Computed values

RbAcS$_2$ [P6$_3$/mmc]; r²SCAN; direction-averaged hole mass m$_h$ (harmonic mean) 2.369 m0
RhPd [P4/mmm]; HSE; calculated energy gap 0.0 eV
MgIn$_2$GeN$_4$ [I-4]; PET-MAD-S 1.6 (machine-learned potential); incompressibility 145 GPa
Cd$_3$Ir$_2$Ag [P4/mmm]; MS-PBEl; formation enthalpy 0.3 eV per atom
cadmium(II) sulfide [R3m]; r2SCAN+D4 (remark: without LO-TO splitting); highest Γ-point phonon frequency 299 1/cm; vs experiment: CdS (F-43m): highest zone-centre phonon 246 cm⁻¹ (film, 4.1 nm, 100 K, in situ resonant Raman)
MgCd$_2$O$_3$ [P-3m1]; HSE; calculated energy gap 2.0 eV
ScRhS [F-43m]; GGA-PBEsol; incompressibility 135 GPa
Zn$_2$SnSiN$_4$ [I-4], under biaxial strain of +1% in the (001) plane; r²SCAN; low-frequency dielectric constant 11